DFT results

| Crystal | Symmetry | System | Functional | Remark | Result | measured |
|---|---|---|---|---|---|---|
| FeIrGa | P-62m, hexagonal | (10-10)-oriented surface, slab thickness = 4.1 Å | optPBE-vdW | - | calculated band gap 0.00 eV | - |
| SrAl2 | P6/mmm, hexagonal | - | DFT (PBEsol) | - | density of states within about 0.2 eV of the Fermi level 0.525 states/eV per atom; mean Fermi velocity 6.358 10⁵ m/s | - |
| Au6Ag5Sn | C2/m | (010) surface, 4.4 Å film | DFT (PBEsol) | doubtful | density of states within about 0.2 eV of the Fermi level 0.415 states/eV per atom | - |
| Ni3InAl2 | P4/mmm | (110) surface, 6.2 Å film | DFT (r2SCAN) | - | surface energy 1.47 J/m2 | - |
| LaAuSi | P63/mmc, hexagonal | copper atom occupying a gold lattice site (Cu_Au), Cu doping level: 25% | DFT (r2SCAN) | - | density of states within about 0.4 eV of the Fermi level 0.496 states/eV per atom | - |
| YPt3Ga4 | P4/mmm, tetragonal | neutral platinum monovacancy (V_Pt) (8-fold site), supercell of 32 atoms | DFT (r2SCAN) | - | mean outward shift of the defect site's first shell of neighbours -0.165 Å; largest shift of a host atom 0.169 Å | - |
| NaBa3BiO6 | R-3c, rhombohedral | nitrogen atom occupying an oxygen lattice site (N_O), substitution level 1/24 | DFT (PBEsol) | - | net spin moment of the cell 1 μB; largest spin moment on one atom 0.711 μB | - |
| Zn5SSe2Te2 | I-4m2, tetragonal | gold atom occupying a zinc lattice site (Au_Zn) (next to 4 Te), substitution level 1/15 | DFT (r2SCAN) | - | substitution energy 1.63 eV | - |
| chalcopyrite cadmium tin arsenide | - | rhodium atom occupying a cadmium lattice site (Rh_Cd), substitution level 1/8 | DFT (LDA) | doubtful: it includes the strain energy of another functional's geometry | substitution energy 0.63 eV | - |
| CsRbInBiI6 | F-43m, cubic | - | DFT (PBEsol) | - | electron effective mass 0.10 m_e | - |
| Ta3Nb4Rh | - | (110) slab, thickness ≈ 9 Å, Zr substituted for the outermost Nb | hybrid DFT (HSE06) | - | work function 4.32 eV | - |
| Sb2AsS2 | C2/m | Nb substituting for Sb (3-fold site), 1 in 12 | HSE06+D3(BJ) | - | calculated widest gap near the Fermi level 0.211 eV; calculated gap between filled and empty levels 0.211 eV | - |
| Rh2NiInC | P4/mmm, tetragonal | - | hybrid DFT (HSE06) | - | shear modulus (Hill average) 71.72 GPa; Young's modulus (Hill average) 194.8 GPa; elastic constant C11 403.5 GPa; elastic constant C12 174.0 GPa; elastic constant C13 153.4 GPa; elastic constant C33 314.8 GPa | - |
| Fe2Co3Ge | P-3m1, trigonal | (10-10)-oriented surface, slab thickness = 13.8 Å | MVS | - | work function 4.05 eV | - |
| Ba2MgSn6 | P-3m1, trigonal | (11-20)-oriented surface, slab thickness = 13.9 Å | MACE-MPA-0 (machine-learned potential) | - | surface energy 0.45 J/m2 | - |
| BaInTeO6 | P312, trigonal | - | MACE-MPA-0 (machine-learned potential) | without LO-TO splitting | highest zone-center phonon 599 cm-1 | - |
| Ti4InAg5Al6 | Fmmm | - | DFT (r2SCAN) | - | mean distance from In to its 12 nearest neighbours 2.898 Å | - |
| TaPd2 | I4/mmm, tetragonal | - | DFT (PBEsol) | - | volume 15.5 Å³/atom | TaPd2 (Immm): volume 15.36 Å³/atom (diffraction) |
| CaYRhGa | Amm2, orthorhombic | (010)-oriented surface, slab thickness = 8.1 Å | DFT (PBEsol) | - | density of states within about 0.2 eV of the Fermi level 0.623 states/eV per atom | - |
| BaCoS2O8 | R-3, rhombohedral | neutral cobalt monovacancy (V_Co), 48-atom simulation cell, with respect to the elemental phases | hybrid DFT (HSE06) | doubtful: it includes the strain energy of another functional's geometry | formation energy 7.65 eV | - |
| W2SeTe3 | - | As substituting for Te (site 1 of 3) in a sheet, 1 in 18 | DFT (PBEsol) | doubtful | work function 4.72 eV | - |
| Ag2CuAl4 | Imm2, orthorhombic | (010)-oriented surface, slab thickness = 7.7 Å | DFT (PBEsol) | doubtful: the cells may differ in a second way, such as a distortion that only some of them made, so their differences needn't come from the stated change | surface energy 1.15 J/m2 | - |
| CoNi3Cu2 | - | (0001) slab, ca. 12 Å thick | DFT (PBEsol) | - | density of states within about 0.2 eV of the Fermi level 1.233 states/eV per atom; spin polarisation near the Fermi level -72.93 %; largest spin moment on one atom 1.780 μB | - |
| Sr4YSe5 | I4/m, tetragonal | sulfur atom occupying a selenium lattice site (S_Se) (next to 4 Sr and 2 Y), substitution level 1/15 | hybrid DFT (HSE06) | - | density of states within about 0.4 eV of the Fermi level 0.236 states/eV per atom | - |
| Pt4AgPdGe2 | Cm, monoclinic | - | HISS+SOC | - | density of states within about 0.4 eV of the Fermi level 0.258 states/eV per atom | - |
| HfSnS4 | C2/m | neutral Hf vacancy, 36-atom cell | r2SCAN+D3(BJ) | - | mean outward shift of the defect site's first shell of neighbours -0.339 Å; largest shift of a host atom 0.912 Å | - |
| Sn2PtSe6 | P-31m, trigonal | isolated sheet, 4L | vdW-DF2 | - | ionization potential 6.13 eV | - |
| ordered Zr0.5Ti1.5Ge | I4mm, tetragonal | - | hybrid DFT (HSE06) | - | calculated band gap 0.00 eV | - |
| CaMg14Hf | P4/mmm, tetragonal | neutral magnesium monovacancy (V_Mg) (site 4 of 5), supercell of 32 atoms | DFT (PBEsol) | - | density of states within about 0.4 eV of the Fermi level 0.607 states/eV per atom | - |
| Sr2Ag | Pnma, orthorhombic | (001)-oriented surface, slab thickness = 11.1 Å | DFT (r2SCAN) | - | mean distance to the nearest neighbour 3.312 Å; distance between the film's outermost nuclei 10.31 Å; shortest distance between two atoms 3.246 Å | - |
| ScHf4N4 | I4/m, tetragonal | neutral scandium monovacancy (V_Sc), 36-atom simulation cell, with respect to the elemental phases | DFT (r2SCAN) | - | formation energy 2.50 eV | - |
| TiAg2Cu3Al4 | Cm, monoclinic | lithium atom occupying a silver lattice site (Li_Ag) (13-fold site), substitution level 1/6 | TM | - | density of states within about 0.4 eV of the Fermi level 0.499 states/eV per atom | - |